the V-Fe-Pt compound V4Fe2Pt3 [I4/mmm] was studied in DFT-r2SCAN, where its computed band gap equals 0.0 eV.
Mg3Sc6Hf2Te16 (magnesium scandium hafnium telluride) [R3m] was studied in DFT-HSE06, where its computed band gap equals 0.9 eV.
Ca3PbS4 (calcium lead sulfide) [I-43m] was studied in DFT-HSE06, where its computed band gap equals 3.3 eV.
Within DFT-HSE06, Sr2Ca3V3O13 (strontium calcium vanadium oxide) [P1] is found to have a computed band gap of 3.9 eV.
Within DFT-HSE06, Lu3TaV7SiO24 [P1] is found to have a computed band gap of 2.4 eV.
Within DFT-r2SCAN, Na2Nb4O5Cl2 [I4/mmm] is found to have a computed band gap of 0.0 eV.
Ca2YRe2Co2Si4 [I-4m2] was studied in DFT-r2SCAN, where its computed band gap equals 0.0 eV.
Within DFT-HSE06, InGaSb2 [Pna21] is found to have a computed band gap of 0.6 eV. When Ga0.5In0.5Sb (alloy, F-43m) is measured, the band gap is 0.34 eV.
Within r2SCAN+U, β′-europium molybdate is found to have a computed band gap of 0.7 eV.
W2Ir2C (tungsten iridium carbide) [P63/mmc] was studied in DFT-r2SCAN, where its computed band gap equals 0.0 eV.
Within DD-RSH-CAM, AlSi2C2N [P3m1] is found to have a computed band gap of 2.8 eV.
Within DD-r2SCANH with spin-orbit coupling, Zn2Be3Si5N10 [I-4] is found to have a computed band gap of 5.7 eV.
Within DFT-HSE06, Y2HfS5 (yttrium hafnium sulfide) [C2/c] is found to have a computed band gap of 2.7 eV.
Ni15Pt16Be32 [I4mm] (no spin) was studied in DFT-r2SCAN, where its computed band gap equals 0.0 eV.
Within DFT-HSE06, the Fe-Ru-Al compound FeRuAl4 [F222] is found to have a computed band gap of 0.2 eV.
the W-Mo-Ni-Pd compound WMo2Ni3Pd3 [Pmmm] was studied in DFT-r2SCAN, where its computed band gap equals 0.0 eV.
Within DFT-HSE06, Hf3N4 [Pnma] is found to have a computed band gap of 1.1 eV. In experiments on Hf3N4 (cubic (c-Hf3N4), I-43d), the band gap is 1.8 eV.
Within DFT-HSE06, TlBO3 [R-3c] is found to have a computed band gap of 2.2 eV.
SrPd7BrF15 [R3] was studied in r2SCAN0, where its computed band gap equals 3.7 eV.
chalcopyrite MgSiAs2 [I-42d] was studied in DD-RSH-CAM with spin-orbit coupling, where its computed band gap equals 1.9 eV. In the lab, it shows a band gap of 1.83 eV.
Within r2SCAN+rVV10, KInSe2 (potassium indium selenide) [I4/mcm] is found to have a computed band gap of 2.2 eV. In experiments on KInSe2 (C2/c), the band gap is 2.71 eV (film, UV/visible spectroscopy).
Within DD-r2SCANH with spin-orbit coupling, CuAl2PN4 [I-4] is found to have a computed band gap of 4.1 eV.
Within G0W0 with spin-orbit coupling, Pb2V2O7 [C2/m] is found to have a computed band gap of 3.9 eV.
Within HSEsol, MgIn14TcO24 [P-1] is found to have a computed band gap of 2.2 eV.
Within DFT-r2SCAN, Ca5Re6O24 (calcium rhenium oxide) [C2] is found to have a computed band gap of 0.0 eV.
Sn12Ge4Si [Fd-3m] was studied in DFT-HSE06, where its computed band gap equals 0.7 eV.
NaMnW2O8 (sodium manganese tungsten oxide) [P-1] was studied in DFT-r2SCAN, where its computed band gap equals 1.1 eV.
NaRuO3 [Pn-3] was studied in DFT-HSE06, where its computed band gap equals 1.9 eV.
Within DFT-HSE06, LiGdCu8Sb6F48 [Fm-3m] is found to have a computed band gap of 1.0 eV.
Within DFT-HSE06, In3GaO6 [Cm] is found to have a computed band gap of 2.8 eV.
TiGe2O6 [P312] was studied in DFT-HSE06, where its computed band gap equals 3.8 eV.
Pt2AsP3 [P21] was studied in DFT-HSE06, where its computed band gap equals 1.3 eV.